Computed values

ordered W0.5Mo0.5Al5 in P312, neutral V_Al (site 2 of 5), 36-atom cell, from the pure elements | DFT-PBEsol (remark: doubtful: it includes the strain energy of another functional's geometry) | formation energy 2.1 eV
KCoNiIn9 in P-6m2 | r²SCAN+rVV10 | density of states within about 0.4 eV of the Fermi level 0.277 states/eV per atom | energy of mixing from KCo2In9 and KNi2In9 in the P6/mmm structure -3.078 meV/atom
TaPbS2 in P63/mmc | DFT-PBEsol (remark: doubtful) | density of states within about 0.4 eV of the Fermi level 0.340 states/eV per atom
HfZrGe2O8 in I-4m2, neutral Zr-on-Ge antisite (site 2 of 2), 36-atom cell | DFT-HSE06 | calculated widest gap near the Fermi level 6.139 eV | calculated gap between filled and empty levels 6.139 eV
Cs2SnI6 in Fm-3m | DFT-PBEsol | bulk modulus 12 GPa
Cd2HgS2Te in P3m1 | Stillinger-Weber (force field) | elastic constant C44 24.50 GPa | Poisson's ratio (Hill average) 0.298 | longitudinal speed of sound in a polycrystal 3.787 km/s | transverse speed of sound in a polycrystal 2.030 km/s | elastic Debye temperature 223.2 K
ordered Sc0.5Al0.5N in R-3m, (11-20) face, 7.6 Å film | BLYP | electron affinity 2.5 eV
TiTaO4 in Cmmm | DFT-PBEsol | formation energy -3.0 eV per atom
NiB in Cmcm | MACE-MPA-0 (machine-learned potential) | volume 8 Å³ per atom; vs experimental value: volume 8.02 Å³/atom (diffraction)
MgSiN2 in P3m1, (11-20) face, 9.3 Å film | DFT-r2SCAN (remark: doubtful: it includes the strain energy of another functional's geometry) | surface energy 1.0 J/m²
GeSi3 in R3 | DFT-PBEsol | lattice constant a 6.702 Å | lattice constant c 19.18 Å
β-Nb2N in P-31m, neutral O interstitial, 27-atom cell | DFT-PBE | density of states within about 0.4 eV of the Fermi level 0.480 states/eV per atom
MgAg3 in Imm2 | EAM (force field) (remark: doubtful: it relaxed to a cell whose proportions differ from the given one's by over 8%) | volume 18 Å³ per atom; vs experimental value: MgAg3 (Pm-3m): volume 17.34 Å³/atom (diffraction)
tetragonal BiOI | r²SCAN+rVV10 | calculated widest gap near the Fermi level 1.884 eV | calculated gap between filled and empty levels 1.884 eV; vs experimental value: band gap 1.76 eV
TaNbCP in P-6m2 | DFT (LDA) | density of states within about 0.4 eV of the Fermi level 0.469 states/eV per atom
WMoGe2Si2 in Cm, (0 1 0) face, 8.2 Å film | DFT-PBE | work function 4.8 eV